Computed values

| Crystal | Symmetry | Case | experiment | Theory | Remark | Atomic volume [Å³/atom] |
|---|---|---|---|---|---|---|
| InGa₃As₃Bi | R3m, #160 | - | - | GFN1-xTB (tight binding) | - | 27.4 |
| Cd₃SbCl₃ | Pm, #6 | - | - | MS-PBEl | - | 36.1 |
| K₃AsS₄ (potassium thioarsenate) | I4̄2m, #121 | - | - | DFT-PBEsol | - | 34.7 |
| C₁₀H₄F₃NO₂S | P2₁/c, #14 | P = 2 GPa | C10H4F3NO2S (P21/c) at ambient pressure: volume = 11.35 Å³/atom (120 K, diffraction) | rVV10 | - | 9.9 |
| Mg₂GaAl₃O₈ | R3m, #160 | biaxial ε_∥ = -2.4%, (101̄0) plane | - | SevenNet-l3i5 (machine-learned potential) | - | 9.6 |
| MoSe2 | P-6m2 | at 2 GPa | - | rev-vdW-DF2 | - | 20.2 |
| Ir₆Al₅Si | Cmmm, #65 | - | - | HSEsol | - | 13.1 |
| NiSi₂P₃ | Imm2, #44 | ε_[001] = -3%, uniaxial | - | DFT-PBEsol | - | 16.9 |
| BaLuAgS₃ | Cmcm, #63 | biaxial ε_∥ = -0.5%, (001) plane | - | MACE-MPA-0+D3(BJ) (machine-learned potential) | - | 22.7 |
| YAu₄Ag₂ | I4/mmm, #139 | - | - | DFT (LDA) | - | 18.2 |
| Ti₈Ni | I4/mmm, #139 | - | - | DFT (r2SCAN) | - | 16.2 |
| CaLaRh4Ge4 | P4/mmm | - | - | MACE-MPA-0 (machine-learned potential) | - | 18.7 |
| CH₄ (methane) | I4̄3m, #217 | P = 1 GPa | - | HSE06+D3 | doubtful: two programs disagree under rVV10 | 8.0 |
| MgTiFe4 | F-43m | +1% uniaxial strain along [111] | - | DFT (LDA) | - | 11.9 |
| Ta₂SnO₆ | C2/c, #15 | P = 10 GPa | Ta2SnO6 (Cc) at ambient pressure: volume = 12.85 Å³/atom (diffraction) | MACE-MPA-0 (machine-learned potential) | - | 12.3 |
| La₄Ge₂SSe | Cmmm, #65 | P = 0.5 GPa | - | DFT (r2SCAN) | - | 28.7 |
| Ba₂LaTaO₆ | R3̄, #148 | - | - | SevenNet-l3i5 (machine-learned potential) | - | 16.6 |
| VFe₂ | I4/mmm, #139 | - | - | OFR2 | doubtful | 11.6 |
| In₅AlSb₆ | C222, #21 | - | - | DFT (r2SCAN) | - | 34.2 |
| HfS₂Br₂ | C2/m, #12 | biaxial ε_∥ = +4.5%, (001) plane | - | rev-vdW-DF2 | - | 27.8 |
| Ga₄Sb₃N | Pm3̄m, #221 | - | - | PET-OMat-S (machine-learned potential) | - | 21.8 |
| MnAu₅Al | P4/mmm, #123 | - | - | DFT-PBEsol | - | 17.2 |
| HfMo₆P₄ | P6̄m2, #187 | P = 1.5 GPa | - | MACE-MPA-0 (machine-learned potential) | - | 14.4 |
| Ti₃Mo₅ | P4/mmm, #123 | biaxial ε_∥ = -2.4%, (110) plane | - | r²SCAN+SOC | - | 15.4 |
| Mo3Te2S2 | C2/m | - | - | MACE-MPA-0 (machine-learned potential) | - | 19.6 |
| LiCuHgSnTe₄ | I4̄, #82 | - | - | DFT (r2SCAN) | - | 31.6 |
| YSiNO₂ | Imma, #74 | - | YSiNO2 (Cmcm): volume = 12.95 Å³/atom (diffraction) | SevenNet-l3i5 (machine-learned potential) | - | 9.7 |
| W2TiS2Se4 | P3m1 | -2.4% uniaxial strain along [11-20] | - | rev-vdW-DF2 | - | 20.2 |
| Na₂LiPSe₄ | I4̄, #82 | - | - | DFT-PBEsol | - | 24.2 |
| Rb4Al5In | Imm2 | -1% biaxial strain in the (001) plane | - | DFT (r2SCAN) | - | 32.6 |
| Mg₂V₂O₇ (magnesium pyrovanadate) | P1̄, #2 | biaxial ε_∥ = +3%, (001) plane | unstrained Mg2V2O7 (P-1): volume = 12.13 Å³/atom (diffraction) | hybrid DFT (HSE06) | - | 12.5 |
| Lu₂Cr₂C₃ | C2/m, #12 | biaxial ε_∥ = -0.8%, (100) plane | - | DFT (r2SCAN) | - | 12.6 |